Computed values

crystal; space group; case; method; remark; result; experimental value
CdAl₄Sb₄S(11-20); #160; film thickness 6.5 Å; hybrid DFT (HSE06); -; calculated smallest direct gap 0.905 eV; -
MgB₂C₂(001); #58; film thickness 6.9 Å; DFT (r2SCAN); -; calculated smallest direct gap 1.647 eV; -
BiGaTeO₆(11-20); #149; film thickness 10.4 Å; HSEsol+SOC; -; calculated smallest direct gap 3.432 eV; bulk BiGaTeO6 (P312): band gap = 3.49 eV (298 K, UV-vis diffuse reflectance)
strontium tellurate(010); #13; film thickness 12.1 Å; HISS+SOC; -; calculated smallest direct gap 4.821 eV; -
AgBS2; P21; -; hybrid DFT (HSE06); -; calculated smallest direct gap 2.257 eV; -
RbK₂I₃(100); #71; film thickness 10.0 Å; DFT (LDA); -; calculated smallest direct gap 3.256 eV; -
barium nickelate(11-20); #186; film thickness 5.6 Å; DFT-PBEsol; -; calculated smallest direct gap 1.011 eV; -
Sr₂PdO₄; #55; -; hybrid DFT (HSE06); -; calculated smallest direct gap 2.552 eV; -
YLuO₃(0001); #148; film thickness 14.9 Å; hybrid DFT (HSE06); -; calculated smallest direct gap 3.577 eV; -
Cu₂ZrS₃(100); #12; film thickness 9.1 Å; hybrid DFT (HSE06); -; calculated smallest direct gap 2.054 eV; -
Cd5Se2Te3; Imm2; (100) surface, 9.0 Å film; DFT-PBEsol; -; calculated smallest direct gap 1.391 eV; -
Mg₂AgInS₄(010); #8; film thickness 10.1 Å; HSEsol; -; calculated smallest direct gap 2.244 eV; -
FeSbSe(010); #14; film thickness 12.1 Å; HISS; -; calculated smallest direct gap 1.390 eV; -
La2Ti2O7; C2/m; (110) surface, 5.8 Å film; hybrid DFT (HSE06); -; calculated smallest direct gap 5.077 eV; bulk La2Ti2O7 (monoclinic perovskite, P21): band gap = 3.8 eV
rubidium calcium fluoride(101); #127; film thickness 14.5 Å; HISS; -; calculated smallest direct gap 8.374 eV; bulk RbCaF3 (Pm-3m): band gap = 10.9 eV
Rb4SeTe; R-3m; (11-20) surface, 11.6 Å film; N12-SX; -; calculated smallest direct gap 2.304 eV; -
CaMgGe(100); #62; film thickness 7.4 Å; HSE03+SOC; doubtful: the gap is so narrow that the bands may be crossed or inverted; calculated smallest direct gap 0.114 eV; -
ordered Ga₀.₅Al₀.₅Se₀.₅S₀.₅; #164; sheet, 1-layer-thick film; r²SCAN+D3(BJ); -; calculated smallest direct gap 3.186 eV; -
SrBe₂N₂(101); #140; film thickness 8.9 Å; DFT-PBEsol; -; calculated smallest direct gap 1.854 eV; -
Tl2Cu2HfSe4; C2/m; (010) surface, 7.7 Å film; hybrid DFT (HSE06); -; calculated smallest direct gap 1.893 eV; -
RbTlS(110); #12; film thickness 8.4 Å; hybrid DFT (HSE06); -; calculated smallest direct gap 1.834 eV; -
LuSeO₃F(010); #11; film thickness 3.4 Å; hybrid DFT (HSE06); -; calculated smallest direct gap 5.714 eV; -
Cd2Zn2Se3Te; R3m; -; HISS+SOC; -; calculated smallest direct gap 1.355 eV; -
KAuTe₂(100); #127; film thickness 4.0 Å; SCAN+rVV10; -; calculated smallest direct gap 1.326 eV; -
CdZn2S2Se; R3m; (11-20) surface, 3.9 Å film; DFT (LDA); -; calculated smallest direct gap 2.497 eV; -
Ca2PbI6; P-31m; -; HISS+SOC; -; "calculated smallest direct gap 3.407 eV; hole mass (harmonic mean over directions) 2.211 m_e"; -
ordered Cs₀.₅Rb₀.₅HCl₂; #97; -; hybrid DFT (HSE06); -; calculated smallest direct gap 6.581 eV; -
AlHfNbO6; P42nm; (100) surface, 7.0 Å film; hybrid DFT (HSE06); -; calculated smallest direct gap 4.116 eV; -
Lu2O2Se; P-3m1; (11-20) surface, 3.7 Å film; DFT-PBEsol; -; calculated smallest direct gap 2.104 eV; -
Sn₂HfF₈; #12; sheet, 1-layer-thick film; HISS; -; calculated smallest direct gap 6.594 eV; -
Au5BiS4; P-1; (100) surface, 12.1 Å film; DFT-PBEsol; -; calculated smallest direct gap 0.652 eV; -
KIrS2; R-3m; (11-20) surface, 9.3 Å film; HSEsol; -; calculated smallest direct gap 1.271 eV; -